Co₄Fe₃Ge₂ [P-3m1] was studied in HSE06 hybrid DFT, where its calculated energy gap equals 0.00 eV.
Within HSEsol, SrScSb [P4/nmm] is found to have a calculated energy gap of 0.00 eV.
Within r2SCAN meta-GGA, RuMoVTi [F-43m] is found to have a calculated energy gap of 0.00 eV.
Within DFT-LDA, NiGe [Pmmn] is found to have a calculated energy gap of 0.00 eV.
BaNaSeF [P4/nmm] was studied in QSGW, where its calculated energy gap equals 5.27 eV.
Sn₃As₂Se₆ [P-3] was studied in HISS (remark: doubtful), where its calculated energy gap equals 0.60 eV.
ZrZnIn [P63/mmc] was studied in r2SCAN meta-GGA, where its calculated energy gap equals 0.00 eV.
Within DD-PBE0, Al₄InSb₅ [R3m] is found to have a calculated energy gap of 1.29 eV.
Within HSE06 hybrid DFT, InB₄PAs₄ [I-4] is found to have a calculated energy gap of 1.87 eV.
Within HSE06 hybrid DFT, wolframite-type NbScO₄ [P2/c] (uniaxial [001] strain of -1%) is found to have a calculated energy gap of 5.21 eV. Experimentally, NbScO4 (P2/c) has an optical gap of 4.8 eV (from a fit with excitons, not a Tauc plot, at room temperature, by diffuse reflectance, on a powder).
GaAl₃N₂PAs [Cm] was studied in HSE06 hybrid DFT, where its calculated energy gap equals 0.00 eV.
Within CAM-B3LYP, TaHfScO₆ [P4₂nm] (uniaxial [100] strain of +1.5%) is found to have a calculated energy gap of 8.25 eV.
AgGeNS [C2/c] was studied in HSE06 hybrid DFT, where its calculated energy gap equals 1.74 eV.
Within DD-r2SCANH, Al₂S₃ [I4₁md] is found to have a calculated energy gap of 5.25 eV. Experimentally, Al2S3 (α, P61) has a band gap of 4.1 eV (300 K).
Within N12, CuBaAs₂ [R-3m] (at the lattice parameters of BaRhAs₂) is found to have a calculated energy gap of 0.00 eV.
Within B3PW91, B20 RuGe (+0.75% (111) biaxial strain) (remark: doubtful) is found to have a calculated energy gap of 0.99 eV. When unstrained RuGe (B20 cubic, P213) is measured, the band gap is 0.15 eV (ceramic, electrical resistivity).
Within HSE06 hybrid DFT, TlK₄F₅ [I4] (at the lattice parameters of Rb₄TlF₅) is found to have a calculated energy gap of 5.66 eV.
Within SCAN+rVV10, Al₃NiPtPdZr₃ [P-6] is found to have a calculated energy gap of 0.00 eV.
Within DFT (PBEsol), AgInS2 [P-4m2] (remark: doubtful: the gap is so narrow that the bands may be crossed or inverted) is found to have a calculated energy gap of 0.11 eV. Experiment gives AgInS2 (chalcopyrite, I-42d) a band gap of 1.9 eV.
Zn₄AgIr₂ [Cmmm] was studied in HSE06 hybrid DFT, where its calculated energy gap equals 0.00 eV.
Within HSE06 hybrid DFT, V₄NiZn₅O₁₆ [C2/m] is found to have a calculated energy gap of 4.41 eV.
Within PBE0, CdAg₂GeTe₂Se₂ [C2] is found to have a calculated energy gap of 1.34 eV.
CdZnS2 [R3m] (-0.8% uniaxial strain along [0001]) was studied in MVS, where its calculated energy gap equals 2.44 eV.
Within AK13, GaInCdSe₂Te₂ [C2] is found to have a calculated energy gap of 2.04 eV.
In₂ScYN₄ [P4mm] (+1% (001) biaxial strain) was studied in DFT (PBEsol), where its calculated energy gap equals 0.49 eV.
Within SCAN0, HfMgN₂ [R-3m] (2.5 GPa) is found to have a calculated energy gap of 3.22 eV.
Within evGW0@r2SCAN, ScBS3 [C2/m] is found to have a calculated energy gap of 2.44 eV.
MoAl₂Ba₃O₉ [P-3m1] was studied in HSE06 hybrid DFT, where its calculated energy gap equals 3.25 eV.
CuCeGe [P6₃/mmc] (-1.6% (0001) biaxial strain) was studied in HSE06 hybrid DFT, where its calculated energy gap equals 0.00 eV.
Within DFT (PBEsol), AgY₂NaSe₄ [P2/m] (uniaxial [010] strain of -1%) is found to have a calculated energy gap of 1.33 eV.
HfZrPt2Ga4 [Amm2] was studied in WC, where its calculated energy gap equals 0.00 eV.
HfInPd₂ [Cmmm] was studied in r2SCAN meta-GGA, where its calculated energy gap equals 0.00 eV. In experiments on HfInPd2 (Heusler, Fm-3m), the band gap is 0 eV (a metal, no gap).